In experiments on Si0.5Ge0.5 (diamond-type random alloy, Fd-3m), the highest zone-centre phonon is 490 cm⁻¹ (film, 300 K, Raman scattering). zinc-blende SiGe was studied in PET-OMAD-S (machine-learned potential) (remark: without LO-TO splitting), where its highest phonon wavenumber at q = 0 (without LO–TO splitting) equals 403 cm^-1.
NiCu2 (Fm-3m) was studied in DFT (r2SCAN), where its heat of formation equals 0.48 eV/atom.
TiMoN2 (P-6m2) (+1% biaxial strain in the (0001) plane) was studied in DFT-PBEsol, where its strain along the (0001) plane normal equals -0.369 %.
Within SevenNet-l3i5 (machine-learned potential), tetragonal PbCaSn2O6 (P4/mmm, tetragonal) (remark: without LO-TO splitting) is found to have a highest phonon wavenumber at q = 0 (without LO–TO splitting) of 746 cm^-1.
GeSn4C5 (R3m) was studied in rev-vdW-DF2, where its heat of formation equals 1.03 eV/atom.
hexagonal Hf5Si3 (P63/mcm, hexagonal) was studied in SevenNet-l3i5 (machine-learned potential), where its average volume per atom equals 18.6 Å³ per atom.
Within DFT-PBEsol, monoclinic CdHg2Zn3O6 (Cm, monoclinic) ((100) plane strained biaxially by -1.5%) is found to have a strain energy per atom of 2.194 meV per atom and a ⟨σ_∥⟩ (tension positive) of -1.536 GPa.
Ba2SnTiO6 (Amm2) (+1.5% uniaxial strain along [001]) was studied in DFT (r2SCAN), where its average volume per atom equals 13.8 Å³ per atom.
monoclinic Ag2H2OS (Pm, monoclinic) was studied in DFT-PBEsol, where its ρ equals 5.320 g/cm3, its mean distance to the closest neighbouring atom equals 1.544 Å, its a equals 4.182 Å, its unit cell dimension b equals 4.160 Å, its length of lattice vector c equals 4.809 Å and its interaxial angle β in the conventional cell equals 97.47 °.
Within DFT-PBEsol, trigonal SrZn2Sb2 (P-3m1, trigonal) (at 2 GPa) (remark: doubtful) is found to have a D(E) averaged from about 0.2 eV below to about 0.2 eV above E_F of 0.045 states/eV per atom.
Within PET-OMAD-S (machine-learned potential), cubic LiPtIn2 (Fm-3m, cubic) is found to have a VRH shear modulus G of 27.57 GPa, a Young's modulus (Voigt–Reuss–Hill average) of 75.36 GPa, a stiffness matrix element C11 of 105.6 GPa, a stiffness matrix element C12 of 88.54 GPa, a stiffness matrix element C44 of 57.12 GPa and a Poisson's ratio from the Hill-averaged bulk and shear moduli of 0.367.
tetragonal BaCuRuAs2 (I-4m2, tetragonal) was studied in DFT (LDA), where its average volume per atom equals 20.2 Å³ per atom.
Within DFT (r2SCAN), tetragonal lutetium niobate (P-4m2, tetragonal) (at 4 GPa) (remark: doubtful) is found to have a conduction-band effective mass of 0.67 m_0.
Within DFT (r2SCAN), RuNiSi2 (P4/mmm) (at 1.5 GPa) is found to have an average volume per atom of 11.6 Å³ per atom.
cubic SnGe (F-43m, cubic) (under uniaxial strain of -1% in the [111] direction) was studied in GFN1-xTB (tight binding), where its strain energy per atom equals 0.578 meV per atom and its uniaxial stress σ (positive in tension) equals -0.686 GPa.
Within SevenNet-0 (machine-learned potential), triclinic yttrium niobate (P-1, triclinic) is found to have a bulk elastic modulus of 106 GPa.
rhombohedral ScBi2GaO6 (R-3, rhombohedral) ((0001) plane strained biaxially by -2%) was studied in DFT-PBEsol, where its average volume per atom equals 12.2 Å³ per atom.
As measured, Li2AuSn (F-43m) at ambient pressure has a = 6.438 Å (diffraction). Within DFT-PBEsol, cubic Li2AuSn (F-43m, cubic) (at 4.5 GPa) is found to have an a of 6.326 Å, a ρ of 8.648 g/cm3, a mean distance to the closest neighbouring atom of 2.739 Å, a minimum distance from Au to its nearest neighbors of 2.739 Å, a longest Au bond length in the first coordination shell of 2.739 Å and a dilatation ΔV/V of -5.725 %.
Within DFT-PBE, hexagonal Zr2V3Ru (P63/mmc, hexagonal) is found to have an a of 5.290 Å and a length of lattice vector c of 8.232 Å.
Within DFT-PBEsol, rhombohedral Ba2SrZr2Nb2O12 (R-3m, rhombohedral) is found to have an a of 5.791 Å, a length of lattice vector c of 27.95 Å, a ρ of 5.662 g/cm3 and a mean distance to the closest neighbouring atom of 2.146 Å.
Within DFT (LDA), monoclinic calcium metavanadate (C2/m, monoclinic) (at 3 GPa) is found to have a theoretical VBM–CBM gap of 2.29 eV.
A sheet of SrBi2O4 (+1.5% in-plane biaxial strain) was studied in HSE06@PBE, where its theoretical minimum direct energy gap equals 4.242 eV.
A sheet of CdZnF4 (+1.2% uniaxial strain along a shortest lattice vector) was studied in PBE+SOC, where its IP equals 8.65 eV.
In2Ga2P3Sb (Cm) was studied in PET-OMat-S (machine-learned potential), where its average volume per atom equals 25.7 Å³ per atom.